Calculations on Sr₂Pd₅Au₁₂ (R3̄m, no. 166) with r2SCAN yield an ε_1 at 633 nm of -3.4 and an imaginary permittivity ε″ at 633 nm of 17.
With r2SCAN+rVV10, we obtain for Rb₂PaU₂S₆ (C2/m, no. 12) an electron density-of-states effective mass of 0.91 m_e, a conduction-band effective DOS at 300 K of 2.2e+19 per cm³, an energy separation to the next conduction band of the same spin of 0.17 eV, an E_CBM(opposite spin) − E_CBM of 0.47 eV, a hole effective mass m_h* of 12 m_e and a DOS effective mass m*_DOS (holes) of 10 m_e.
With r2SCAN, we obtain for K₂Na₃P₃O₁₀ (C2/c, no. 15) an average Bader volume per K atom of 19.1 Å^3, an average Bader volume per Na atom of 8.9 Å^3, an average Bader volume per P atom of 2.9 Å^3 and an average Bader volume per O atom of 17.6 Å^3.
With r2SCAN, we obtain for Sc₃NiRh₂Sn₃ (P6̄2m, no. 189) a bulk modulus of 125 GPa.
Measurements on HfTe3 (P21/m) find a bulk modulus of 45.3 GPa (295 K, high-pressure synchrotron powder diffraction). Calculations on HfTe₃ (P2₁/m, no. 11) with r2SCAN+rVV10 yield a bulk modulus of 34 GPa.
Calculations on YSc₂ZrSb₂ (I4mm, no. 107) with r2SCAN yield a reflectance at 450 nm of 40 %, a reflectance at 550 nm of 39 %, a reflectance at 633 nm of 41 % and a reflectance at 650 nm of 42 %.
Calculations on KLiPO3F·H2O (P21/c) with r2SCAN shifted to the HSE06 gap yield a lowest photon energy with direct absorption coefficient α_dir ≥ 1 μm⁻¹ of 7.98 eV, a calculated energy difference ΔE (absorption onset minus band gap) of 0.98 eV, a lowest photon energy with direct absorption coefficient α_dir ≥ 10 μm⁻¹ of 8.94 eV, an absorption coefficient at 589 nm from direct transitions of 0.00 per μm and a theoretical maximum power conversion efficiency of a 0.5 μm thick solar cell from direct absorption of 0.0 %.
Calculations on YbCdTiSbO₇ (Imma, no. 74) with r2SCAN yield an Yb 5d PDOS per atom integrated over occupied states of 1.1, a VBM-referenced center of mass of the occupied Yb 5d partial DOS of -3.05 eV, an Yb 4f PDOS per atom integrated over occupied states of 13.1, a VBM-referenced center of mass of the occupied Yb 4f partial DOS of -1.41 eV, a Cd 4d PDOS per atom integrated over occupied states of 9.9 and a VBM-referenced center of mass of the occupied Cd 4d partial DOS of -6.47 eV.
With r2SCAN, we obtain for LaPd₃S₄ (Pm3̄n, no. 223) an occupied S 3p band centre relative to E_F of -4.11 eV.
With r2SCAN, we obtain for Rb₂PaNp₃O₁₂ (P1, no. 1) an average volume per atom of 19.8 Å³ per atom.
Calculations on W₂Co₃Rh₃ (Pm, no. 6) with r2SCAN yield an elastic shear modulus of 129 GPa, an E-modulus of 333 GPa, a transverse contraction ratio of 0.29, a density ρ of 13.6 g/cm3, an incompressibility K of 265 GPa and a universal anisotropy index (5G_V/G_R + K_V/K_R − 6) of 0.19.
Calculations on TiMo₂Cr₂ (Cmcm, no. 63) with r2SCAN yield a magnetic moment on the titanium atom of -0.27 μ_B.
With r2SCAN, we obtain for TiPt₁₂In₃ (P4/mmm, no. 123) a mean imaginary part of the interband dielectric function from 800 to 2500 nm of 37.
With r2SCAN+rVV10, we obtain for Cs2PbCd2S4 (C2/m) an electron density-of-states effective mass of 1.0 m_e, a conduction-band effective DOS at 300 K of 2.5e+19 per cm³, a gap to the next-higher conduction band of 0.30 eV, a hole effective mass m_h* of 1.5 m_e, a DOS effective mass m*_DOS (holes) of 2.5 m_e and an effective density of states in the valence band at 300 K of 1e+20 per cm³.
Calculations on V₂Rh₆Pt (C2/m, no. 12) with r2SCAN yield a V_zz(V) of -0.47 ×10²¹ V/m², an asymmetry parameter η of the V EFG tensor of 0.72, an absolute value of eQV_zz/h at the vanadium nucleus of 0.592 MHz and a maximum vanadium nuclear quadrupole resonance (NQR) frequency of 0.120 MHz.
With r2SCAN, we obtain for AgAu₇In₂Sb₂ (C2/m, no. 12) an imaginary part of the interband dielectric function at 0.5 eV of 144, an imaginary part of the interband dielectric function at 0.75 eV of 87, an imaginary part of the interband dielectric function at 1 eV of 54, an imaginary part of the interband dielectric function at 1.25 eV of 38, an imaginary part of the interband dielectric function at 1.5 eV of 27 and an imaginary part of the interband dielectric function at 2 eV of 13.